DFT results

ordered MgPbP1.5As0.5 (space group C2, #5) was studied in MN15-L, where its mean electron mass equals 0.12 m_e.
Within r2SCAN+D3(BJ), ordered WS1.5Se0.5 (space group Cm, #8) (biaxially strained by +2.4% in the (100) plane) is found to have a lattice constant a of 12.58 Å, a lattice constant b of 3.280 Å, a lattice constant c of 5.676 Å, a density of 7.787 g/cm³, a mean distance to the nearest neighbour of 2.440 Å and a shortest distance from W to its first shell of neighbours of 2.414 Å.
Within PBEsol+D3(BJ), CO2 (space group P42/mnm) (at 1.5 GPa) is found to have a volume of 12.3 Å³/atom. In experiments on CO2 (Pa-3) at ambient pressure, the volume is 14.82 Å³/atom (150 K, diffraction).
Al3Cu2Gd (space group P6/mmm, #191) was studied in r2SCAN+SOC, where its density of states within about 0.2 eV of the Fermi level equals 0.244 states/eV per atom, its largest spin moment on one atom equals 6.820 μB and its largest orbital moment on one atom, in size equals 0.007 μB.
Within DFT (PBEsol), HfCuF6 (space group R-3, #148) is found to have a density of states within about 0.2 eV of the Fermi level of 0.529 states/eV per atom, a spin polarisation near the Fermi level of -100 % and a largest spin moment on one atom of 0.779 μB.
Within r2SCAN-L, Ca2Rh3Pt (space group R-3m) is found to have a volume of 18.1 Å³/atom.
Ti2Mo2Ru (space group I4/mmm) (-1.2% uniaxial strain along [100]) was studied in DFT-LDA, where its density of states within about 0.2 eV of the Fermi level equals 0.492 states/eV per atom.
Within DFT (PBEsol), ZrLaN2 (space group R-3m, #166) is found to have a density of states within about 0.2 eV of the Fermi level of 0.267 states/eV per atom and a mean Fermi velocity of 7.417 10⁵ m/s.
Within EAM (force field), Cu4Ni5Co (space group P4/mmm, #123) (uniaxial strain ε = -1.6% along [100]) is found to have an energy relative to the unstrained cell of 2.008 meV/atom and a uniaxial stress, positive in tension of -3.662 GPa.
Cu3Pd8 (space group C2/m, #12) was studied in EAM (force field), where its bulk modulus equals 177 GPa.
CrMgH6 (space group R-3, #148) was studied in DFT (PBEsol), where its net moment equals 0.25 μB/atom.
Within HSE06 hybrid DFT, Al9Cu4Ni2 (space group P-3m1, #164) (P = 10 GPa) is found to have a density of states within about 0.4 eV of the Fermi level of 0.168 states/eV per atom.
PtLaSbO6 (space group P312, #149) (biaxially strained by -1.6% in the (10-10) plane) was studied in B3LYP, where its calculated band gap equals 4.50 eV.
Ga2ZnCuSc4 (space group R-3m, #166) was studied in r2SCAN meta-GGA, where its energy of formation equals -0.54 eV/atom.
Within HSE06 hybrid DFT, Cu4RhTa (space group F-43m, #216) is found to have an energy of formation of -0.12 eV/atom.
zinc sulfide (space group P63mc, #186) (P = 10 GPa) was studied in DFT (PBEsol), where its volume equals 17.4 Å³/atom. Experimentally, ZnS (16-layer polytype, P63mc) at ambient pressure has a volume of 19.78 Å³/atom (diffraction).
Within DFT (PBEsol), Ag3Ba2YO6 (space group P4/mmm, #123) (P = 12 GPa) is found to have a volume of 14.9 Å³/atom.
Within TPSS, GaAgPdBa (space group R3m, #160) (remark: doubtful: it includes the strain energy of another functional's geometry) is found to have an energy of formation of -0.43 eV/atom.
TiK2N2 (space group P-3m1, #164) was studied in DFT (PBEsol), where its volume equals 17.9 Å³/atom.
MoFeS4Cl (space group P4/nmm, #129) was studied in rVV10, where its shear modulus (Hill average) equals 8.27 GPa, its Young's modulus (Hill average) equals 22.39 GPa, its largest spin moment on one atom equals 2.844 μB and its Poisson's ratio (Hill average) equals 0.353.
Within DD-PBE0, PtNiSr2O6 (space group P-3m1, #164) is found to have a calculated band gap of 2.41 eV.
Within MS-PBEl, C5FeS5 (space group C2/c, #15) is found to have a hole mass (harmonic mean over directions) of 2.228 m_e.
1T-niobium disulfide (P = 0.5 GPa) was studied in DFT-LDA, where its calculated band gap equals 0.00 eV. Experiment gives NbS2 (P63/mmc) at ambient pressure a band gap of 0 eV (a metal, no gap).
Within optB88-vdW, CaMnO3 (space group Pm-3m) (remark: not the ground state) is found to have an energy of formation of -2.56 eV/atom. Experiment gives CaMnO3 (Pnma) a formation enthalpy of -1238 kJ/mol (powder).
CdPb3Te4 (space group R-3m, #166) (biaxially strained by -1.2% in the (0001) plane) was studied in r2SCAN meta-GGA, where its volume equals 32.7 Å³/atom.
Within HSE06 hybrid DFT, Nb2ZrSi2C5 (space group P3m1, #156) (ordered P3m1 structure with 40% unlike-atom pairs) is found to have a density of states within about 0.4 eV of the Fermi level of 0.198 states/eV per atom.
Within rVV10, ordered Sb2Se0.5S0.5 (space group P-3m1, #164) is found to have a volume of 29.0 Å³/atom.
Within PBEsol+DMFT, Al3Ag3Co2 (space group P4/mmm, #123) (P = 7.5 GPa) is found to have a largest lasting moment of a d shell in the paramagnet of 0.331 μB, a largest instantaneous moment of a d shell of 1.357 μB and a mass enhancement of the quasiparticles of 1.597.
Within r2SCAN+SOC, HfPd2In (space group P4/mmm) is found to have a volume of 18.1 Å³/atom.
Within HSE06 hybrid DFT, Au2PbBaAs2 (space group P-3m1, #164) (lattice parameters set to BaCaAu2As2 values) is found to have a calculated band gap of 0.00 eV.
Within DFT (PBEsol), Cu3Au4Ru (space group Pmmm, #47) is found to have an energy of formation of 0.12 eV/atom.
ZnZrO3 (space group I4/mcm) was studied in rigid-ion Morse (force field), where its volume equals 12.9 Å³/atom.